[hybrid DFT (HSE06)] Be2SiO4 [R-3]: calculated VBM–CBM gap = 7.91 eV [experiment: band gap = 8.5 eV (single crystal, 300 K, estimate from VUV reflection and luminescence excitation spectra)]
[r²SCAN+U] AlMoO3 [P63/mmc]: calculated VBM–CBM gap = 3.60 eV
[DFT (r2SCAN)] ordered LiEuSb0.5As0.5 [P21/m]: calculated VBM–CBM gap = 0.00 eV
[hybrid DFT (HSE06)] Bi2(PO4)Cl3 [P21/m]: calculated VBM–CBM gap = 3.65 eV
[r²SCAN+rVV10] Ag2SnSe3 [Cc]: calculated VBM–CBM gap = 0.73 eV [experiment: Ag2SnSe3 (phase not stated): band gap = 0.81 eV (293 K, photoelectric measurements)]
[DFT (r2SCAN)] GdNi2As2 [I4/mmm]: calculated VBM–CBM gap = 0.00 eV
[r²SCAN+U] MnRhF6 [P-1]: calculated VBM–CBM gap = 0.69 eV
[DFT (r2SCAN)] Na2AcCmPo4 [I-4m2]: calculated VBM–CBM gap = 1.66 eV
[r²SCAN+rVV10] TiFe3P [P4/nmm]: calculated VBM–CBM gap = 0.00 eV
[DD-r²SCANH with spin-orbit coupling] Cs2KAs [P63/mmc]: calculated VBM–CBM gap = 1.00 eV
[r²SCAN0] Cs2KYCl6 [Fm-3m]: calculated VBM–CBM gap = 7.64 eV
[DFT (r2SCAN)] Ti3Co4Rh2Sn3 [I4/mmm]: calculated VBM–CBM gap = 0.00 eV
[r²SCAN+rVV10] CsLiBe2O3 [Cm]: calculated VBM–CBM gap = 3.41 eV
[hybrid DFT (HSE06)] Pb3Ta4O13 [R3m]: calculated VBM–CBM gap = 4.06 eV
[DFT-PBE] NiFe2TiO6 [R3]: calculated VBM–CBM gap = 0.57 eV
[DFT (r2SCAN)] Th2Fe17 [R-3m]: calculated VBM–CBM gap = 0.00 eV
[PBE+U] CoMnMoO6 [P-421m]: calculated VBM–CBM gap = 0.00 eV
[r²SCAN+rVV10] HgBe4S5 [I-4]: calculated VBM–CBM gap = 3.61 eV
[DFT (r2SCAN)] CoZnGe [Cmce]: calculated VBM–CBM gap = 0.00 eV
[hybrid DFT (HSE06)] PtTe2I [P2/m]: calculated VBM–CBM gap = 0.00 eV
[HSEsol] CuPN2 [I-42d]: calculated VBM–CBM gap = 3.26 eV
[hybrid DFT (HSE06)] POI2Br [C2/m]: calculated VBM–CBM gap = 3.05 eV
[DFT (r2SCAN)] YBi3O6 [R-3]: calculated VBM–CBM gap = 2.85 eV
[DFT (r2SCAN)] Mg5Ni2Mn5O7 [P4/mmm]: calculated VBM–CBM gap = 0.00 eV
[r²SCAN+U] K5NiGe2O8 [P-1]: calculated VBM–CBM gap = 2.05 eV
[r²SCAN+rVV10] MnCrTe2I [Pnma]: calculated VBM–CBM gap = 0.17 eV
[hybrid DFT (HSE06)] CuAlTe2 [I-42d]: calculated VBM–CBM gap = 2.26 eV [experiment: band gap = 2.06 eV]
[DFT (r2SCAN)] LuRh5Zn4 [Cmmm]: calculated VBM–CBM gap = 0.00 eV
[DFT (r2SCAN)] K3TlO3 [C2/m]: calculated VBM–CBM gap = 1.84 eV
[DFT (r2SCAN)] Li2MgC [P63/mmc]: calculated VBM–CBM gap = 0.00 eV
[hybrid DFT (HSE06)] K2TlSb [Fm-3m]: calculated VBM–CBM gap = 1.14 eV
[hybrid DFT (HSE06)] NaAgO [P42/ncm]: calculated VBM–CBM gap = 2.03 eV